First-principles data

Formula; Space group; Case; Functional; Remark; Result; observed
Mn3BiI3; #6; -; HSE; "not the ground state; doubtful: it relaxed to a cell whose proportions differ from the given one's by over 8%"; calculated band gap 0.7 eV; -
Na3TeH; #221; -; r2SCAN-L; -; atomic volume 21 Å3/atom; -
ordered Ga0.75Al0.25N; #215; -; GFN1-xTB (tight binding); -; atomic volume 13 Å3/atom; -
Ni3Cu2Ge; Cmmm; -; GGA-PBEsol; without LO-TO splitting; maximum zone-center phonon frequency (no LO-TO splitting) 281 1/cm; -
Sr3Ga2SnSi; #44; -; PET-OMAD-S (machine-learned potential); -; frequency of the lowest Γ-point optical mode (negative values denote imaginary frequencies) 46.40 1/cm; -
ordered AlAs0.2Sb0.8; #82; at 1.5 GPa; GGA-PBEsol; without LO-TO splitting; maximum zone-center phonon frequency (no LO-TO splitting) 339 1/cm; -
SrBi2O4; #12; +1.5% biaxial strain in the (100) plane, other dimensions held; PBE0+SOC; -; calculated band gap 4.3 eV; -
Mg2YZn4; #139; -; HSEsol+SOC; -; density of states within about 0.2 eV of the Fermi energy 0.312 states/eV per atom; -
La2AuCu; Pm; -; LDA; -; atomic volume 25 Å3/atom; -
zinc-blende magnesium sulfide; -; -; HSE; -; atomic volume 23 Å3/atom; MgS (Fm-3m): volume 17.61 Å³/atom (diffraction)
rock-salt InAs; Fm-3m; -2% biaxial strain in the (001) plane; r2SCAN+SOC; -; "density of states within about 0.2 eV of the Fermi energy 0.517 states/eV per atom; average Fermi velocity 7.799 10⁵ m/s; E(ε) − E(0) 10.97 meV atom⁻¹; mean in-plane stress (negative in compression) -4.038 GPa"; -
argon; #223; at 1.5 GPa; HSE06+D3; -; calculated lowest direct band-gap energy E_dir 10.17 eV; Ar (Fm-3m) at ambient pressure: band gap 14.2 eV (exciton series limit in absorption and reflection)